| crystal | symmetry | experimental value | theory | calculated band gap [eV] |
|---|---|---|---|---|
| BiMnO₂Cl | No. 11 | - | hybrid DFT (HSE06) | 3.83 |
| Fe-Ni-Pt compound Fe₄Ni₃Pt₄ | No. 71 | - | hybrid DFT (HSE06) | 0.00 |
| Y8AsP3Te4 | R-3m | - | r2SCAN+rVV10 | 0.00 |
| Cu₂InAlSe₄ (copper indium aluminum selenide) | No. 82 | - | hybrid DFT (HSE06) | 1.47 |
| La-Pd-Cu compound La₂Pd₂Cu | No. 71 | - | DFT (r2SCAN) | 0.00 |
| C₁₅H₁₁BrO₂S | No. 2 | - | r2SCAN+rVV10 | 2.89 |
| Ac₂Hg₃O₆ (actinium mercury oxide) | No. 12 | - | hybrid DFT (HSE06) | 3.77 |
| SrFeO₃ (strontium ferrate(IV)) | No. 12 | SrFeO3 (Pm-3m): band gap = 0.0 eV (film, ellipsometry) | hybrid DFT (HSE06) | 3.78 |
| Nb-Rh-Pd compound NbRh₂Pd | No. 123 | - | DFT (r2SCAN) | 0.00 |
| C₁₈H₁₅NO₂ | No. 2 | - | hybrid DFT (HSE06) | 3.89 |
| K₆NbAs₃O | No. 198 | - | hybrid DFT (HSE06) | 1.75 |
| SrLaGaO₄ (strontium lanthanum gallate) | No. 63 | - | hybrid DFT (HSE06) | 4.83 |